Computed values

## zirconium titanate(100) (space group I-4m2, #119), 5.8 Å film
PBE results
theoretical band gap: 2.52 eV
observed: bulk ZrTiO4 (alloy, Pbcn): band gap 3.65 eV (diffuse reflectance at room temperature)

## C1 N2 Nb2 Ta1 (space group C2, #5), P-on-C substitution, under +2.4% of biaxial strain in the (100) plane (on the ordered crystal's own axes), 1 in 4
PBEsol results
density of states within about 0.4 eV of the Fermi level: 0.367 states/eV per atom

## Ge2 Mo1 Si2 W1(010) (space group Amm2, #38), 7.0 Å film
PBE results
work function: 4.32 eV

## Mo2 W1(001) (space group Fmmm, #69), 6.7 Å film
PBEsol results
density of states within about 0.2 eV of the Fermi level: 0.969 states/eV per atom

## Al1 Ga3 Sb4 (space group R3m, #160), neutral Sb-site vacancy (site 4 of 4), 32-atom cell
LDA results
remark: doubtful
largest shift of a host atom: 0.870 Å

## ThIrGa (space group P31m), Cu substituting for Ir (next to 3 Ga and 6 Th), 1 in 9
r2SCAN results
density of states within about 0.4 eV of the Fermi level: 0.575 states/eV per atom

## Ge2 O6 Ti1(001) (space group C2, #5), 17.3 Å film
PET-OMAD-S (machine-learned potential) results
surface energy: 0.70 J/m²

## Sn2GeN4 (space group P21/m)
PET-OMat-S+D3(BJ) (machine-learned potential) results
volume: 15.3 Å³ per atom

## PtPdGeSi (space group Pmn21)
MACE-MPA-0 (machine-learned potential) results
volume: 15.8 Å³ per atom

## monoclinic calcium carbide-II(010), 4.1 Å film
r2SCAN results
electron affinity: 2.33 eV

## ferric oxide (space group R-3c, #167), neutral interstitial Li atom, 40-atom cell
PBEsol results
density of states within about 0.4 eV of the Fermi level: 0.726 states/eV per atom
spin polarisation near the Fermi level: -75.48 %
net spin moment of the cell: 15 μB
largest spin moment on one atom: 0.819 μB

## Fe2 Mn1 Ni9(0001) (space group P-3m1, #164), 12.1 Å film
PBEsol results
net moment: 1.21 μB per atom